- MnNi2InN (P4/mmm): GGA-PBEsol length of lattice vector a 3.875 angstrom, average Ni-site bond length (2 nearest neighbors) 1.937 angstrom
- Ag3GeS4 (Pmn21): r²SCAN length of lattice vector a 7.781 angstrom, b-axis length 6.883 angstrom, c-axis length 6.653 angstrom, volumetric mass density 4.889 g cm⁻³, mean nearest-neighbor separation 2.332 angstrom
- Cd3BeS2Te2 (Pm), (001) biaxial strain, ε = +0.75%: HSE06 length of lattice vector a 7.349 angstrom, b-axis length 4.260 angstrom, c-axis length 7.412 angstrom, volumetric mass density 5.086 g cm⁻³, mean nearest-neighbor separation 2.421 angstrom, minimum first-shell coordination distance d_min of Te 2.448 angstrom
- TiO (P-62m), -0.75% biaxial strain in the (0001) plane: r²SCAN length of lattice vector a 4.940 angstrom, c-axis length 2.882 angstrom, volumetric mass density 5.223 g cm⁻³, mean nearest-neighbor separation 2.000 angstrom, minimum first-shell coordination distance d_min of Ti 1.953 angstrom, longest Ti–X distance (X = first-shell neighbor) 2.092 angstrom [experiment: unstrained TiO (P-62m): a = 4.994, c = 2.877 Å (single crystal, X-ray diffraction); unstrained TiO (phase not stated): density = 4.9 g/cm³]
- HgZn2SeTe2 (C222): r²SCAN length of lattice vector a 4.258 angstrom, b-axis length 7.450 angstrom, c-axis length 9.804 angstrom, volumetric mass density 7.107 g cm⁻³, mean nearest-neighbor separation 2.651 angstrom
- Hg5ZnS4TeSe (Pm), at 0.5 GPa: r²SCAN length of lattice vector a 5.999 angstrom, b-axis length 4.197 angstrom, c-axis length 12.73 angstrom, volumetric mass density 7.270 g cm⁻³, mean nearest-neighbor separation 2.529 angstrom, minimum first-shell coordination distance d_min of Se 2.434 angstrom
- Co5Ni (Cmmm), uniaxial strain ε = +0.8% along [100]: r²SCAN length of lattice vector a 3.539 angstrom, b-axis length 10.43 angstrom, c-axis length 3.509 angstrom, volumetric mass density 9.065 g cm⁻³, mean nearest-neighbor separation 2.468 angstrom, minimum first-shell coordination distance d_min of Co 2.467 angstrom
- Cd7BeS6Se2 (P3m1): HSE06 length of lattice vector a 4.120 angstrom, c-axis length 27.14 angstrom, volumetric mass density 4.771 g cm⁻³, mean nearest-neighbor separation 2.485 angstrom, minimum first-shell coordination distance d_min of Cd 2.535 angstrom, longest Cd–X distance (X = first-shell neighbor) 2.648 angstrom
- K5PdAgO2 (P4/mmm), uniaxial strain ε = +1% along [001]: HSE06 length of lattice vector a 5.342 angstrom, c-axis length 9.387 angstrom, volumetric mass density 2.739 g cm⁻³, mean nearest-neighbor separation 2.590 angstrom, minimum first-shell coordination distance d_min of O 2.071 angstrom, longest O–X distance (X = first-shell neighbor) 2.071 angstrom
- MnGe (P213): GGA-PBEsol length of lattice vector a 4.680 angstrom, volumetric mass density 8.264 g cm⁻³, mean nearest-neighbor separation 2.385 angstrom, minimum first-shell coordination distance d_min of Ge 2.385 angstrom, longest Ge–X distance (X = first-shell neighbor) 2.897 angstrom [experiment: a = 4.797 Å (cubic B20 (FeSi type), single crystal X-ray diffraction)]
- VCo5Al2 (R-3m): r²SCAN (remark: doubtful) length of lattice vector a 4.027 angstrom, c-axis length 19.66 angstrom, volumetric mass density 7.206 g cm⁻³, mean nearest-neighbor separation 2.452 angstrom
- RaAgSF (P4/nmm), uniaxial strain ε = -1.5% along [001]: HSE06 length of lattice vector a 4.362 angstrom, c-axis length 9.405 angstrom, volumetric mass density 7.144 g cm⁻³, mean nearest-neighbor separation 2.699 angstrom, minimum first-shell coordination distance d_min of F 2.710 angstrom, longest F–X distance (X = first-shell neighbor) 3.084 angstrom
- Pb2CdZnSe4 (Pmmm): r²SCAN length of lattice vector a 4.139 angstrom, b-axis length 5.878 angstrom, c-axis length 8.357 angstrom, volumetric mass density 7.416 g cm⁻³, mean nearest-neighbor separation 2.891 angstrom
- GeSi13 (Cm), at 1 GPa: r²SCAN length of lattice vector a 16.75 angstrom, b-axis length 3.845 angstrom, c-axis length 9.412 angstrom, volumetric mass density 2.587 g cm⁻³, mean nearest-neighbor separation 2.348 angstrom, minimum first-shell coordination distance d_min of Si 2.342 angstrom
- WMoAs2Br2 (P3m1), -1% biaxial strain in the (0001) plane: r²SCAN+D3(BJ) length of lattice vector a 3.247 angstrom, c-axis length 13.25 angstrom, volumetric mass density 8.095 g cm⁻³, mean nearest-neighbor separation 2.560 angstrom, minimum first-shell coordination distance d_min of Mo 2.548 angstrom, longest Mo–X distance (X = first-shell neighbor) 2.582 angstrom
- SrP (C2/m): r²SCAN length of lattice vector a 15.38 angstrom, b-axis length 4.484 angstrom, c-axis length 7.461 angstrom, volumetric mass density 3.133 g cm⁻³, mean nearest-neighbor separation 2.737 angstrom, lattice angle β of the conventional cell 102.2 degrees
- Cu2HfP2 (P-3m1): r²SCAN length of lattice vector a 3.782 angstrom, c-axis length 6.134 angstrom, volumetric mass density 8.033 g cm⁻³, mean nearest-neighbor separation 2.371 angstrom, minimum first-shell coordination distance d_min of P 2.299 angstrom, longest P–X distance (X = first-shell neighbor) 2.659 angstrom [experiment: a = 3.799, c = 6.16 Å (powder)]
- Ti2Pt3S3Se7 (P3m1), at 2 GPa: r²SCAN+D3(BJ) length of lattice vector a 3.597 angstrom, c-axis length 26.56 angstrom, volumetric mass density 7.421 g cm⁻³, mean nearest-neighbor separation 2.474 angstrom, minimum first-shell coordination distance d_min of Ti 2.447 angstrom, longest Ti–X distance (X = first-shell neighbor) 2.570 angstrom
- Pb3SnS4 (Cmmm), at 3 GPa: r²SCAN length of lattice vector a 8.265 angstrom, b-axis length 11.68 angstrom, c-axis length 4.129 angstrom, volumetric mass density 7.238 g cm⁻³, mean nearest-neighbor separation 2.902 angstrom, minimum first-shell coordination distance d_min of S 2.882 angstrom
- ordered Mg0.8Zn0.2Te (R-3m): r²SCAN length of lattice vector a 4.173 angstrom, c-axis length 51.20 angstrom, volumetric mass density 5.164 g cm⁻³, mean nearest-neighbor separation 2.943 angstrom
- Ru2PdNi3GeSi2 (Ama2), at 3 GPa: r²SCAN length of lattice vector a 7.411 angstrom, b-axis length 10.06 angstrom, c-axis length 5.894 angstrom, volumetric mass density 9.271 g cm⁻³, mean nearest-neighbor separation 2.325 angstrom, minimum first-shell coordination distance d_min of Pd 2.518 angstrom
- TiNiZn5 (P4/mmm), (001) biaxial strain, ε = +0.8%: r²SCAN length of lattice vector a 4.114 angstrom, c-axis length 6.029 angstrom, volumetric mass density 7.053 g cm⁻³, mean nearest-neighbor separation 2.500 angstrom, minimum first-shell coordination distance d_min of Zn 2.425 angstrom, longest Zn–X distance (X = first-shell neighbor) 2.909 angstrom
- Pb4SrTe5 (R-3m), (0001) biaxial strain, ε = -1.6%: r²SCAN length of lattice vector a 4.575 angstrom, c-axis length 57.93 angstrom, volumetric mass density 7.373 g cm⁻³, mean nearest-neighbor separation 3.266 angstrom, minimum first-shell coordination distance d_min of Sr 3.318 angstrom, longest Sr–X distance (X = first-shell neighbor) 3.318 angstrom
- β-MgMoO4 (C2/m), -2.25% biaxial strain in the (001) plane: HSE06 length of lattice vector a 10.06 angstrom, b-axis length 9.089 angstrom, c-axis length 7.122 angstrom, volumetric mass density 3.919 g cm⁻³, mean nearest-neighbor separation 1.792 angstrom, minimum first-shell coordination distance d_min of Mg 2.001 angstrom
- MnO (Cm), at 4 GPa: r²SCAN length of lattice vector a 5.496 angstrom, b-axis length 3.369 angstrom, c-axis length 8.330 angstrom, volumetric mass density 4.731 g cm⁻³, mean nearest-neighbor separation 2.007 angstrom, minimum first-shell coordination distance d_min of O 2.004 angstrom [experiment: MnO (Fm-3m) at ambient pressure: density = 5.37 g/cm³ (296 K)]
- Ag4Cd2SnGeS8 (Pm), at 1.5 GPa: r²SCAN length of lattice vector a 6.674 angstrom, b-axis length 7.837 angstrom, c-axis length 7.090 angstrom, volumetric mass density 4.944 g cm⁻³, mean nearest-neighbor separation 2.383 angstrom, minimum first-shell coordination distance d_min of Ag 2.483 angstrom
- SnCl3Br (Pmn2_1), at 2 GPa: HSE06+D3 length of lattice vector a 7.399 angstrom, b-axis length 6.480 angstrom, c-axis length 6.103 angstrom, volumetric mass density 3.462 g cm⁻³, mean nearest-neighbor separation 2.313 angstrom, minimum first-shell coordination distance d_min of Cl 2.287 angstrom
- tetragonal WO3 (P4/nmm): HSE06 length of lattice vector a 5.299 angstrom, c-axis length 3.957 angstrom, volumetric mass density 6.929 g cm⁻³ [experiment: a = 5.25, c = 3.915 Å (tetragonal, above 700 °C); WO3 (monoclinic, P21/c): density = 7.2 g/cm³]
- Ta2Nb5 (I4/mmm), (001) biaxial strain, ε = +1%: r²SCAN length of lattice vector a 3.334 angstrom, c-axis length 22.89 angstrom, volumetric mass density 10.79 g cm⁻³, mean nearest-neighbor separation 2.865 angstrom, minimum first-shell coordination distance d_min of Nb 2.863 angstrom, longest Nb–X distance (X = first-shell neighbor) 2.870 angstrom
- HfTi2N3 (P2_1/m): GGA-PBEsol length of lattice vector a 5.293 angstrom, b-axis length 3.058 angstrom, c-axis length 7.457 angstrom, volumetric mass density 8.702 g cm⁻³, mean nearest-neighbor separation 2.114 angstrom, lattice angle β of the conventional cell 90.22 degrees
- Ni2In3 (P-3m1), uniaxial strain ε = +0.75% along [11-20]: r²SCAN length of lattice vector a 4.376 angstrom, c-axis length 5.309 angstrom, volumetric mass density 8.665 g cm⁻³, mean nearest-neighbor separation 2.629 angstrom, minimum first-shell coordination distance d_min of Ni 2.627 angstrom, longest Ni–X distance (X = first-shell neighbor) 2.956 angstrom [experiment: unstrained Ni2In3 (δ', D5_13, P-3m1): a = 4.39, c = 5.3 Å]
- Ga3PBi2 (P4/mmm): r²SCAN length of lattice vector a 3.407 angstrom, c-axis length 11.64 angstrom, volumetric mass density 8.088 g cm⁻³, mean nearest-neighbor separation 2.956 angstrom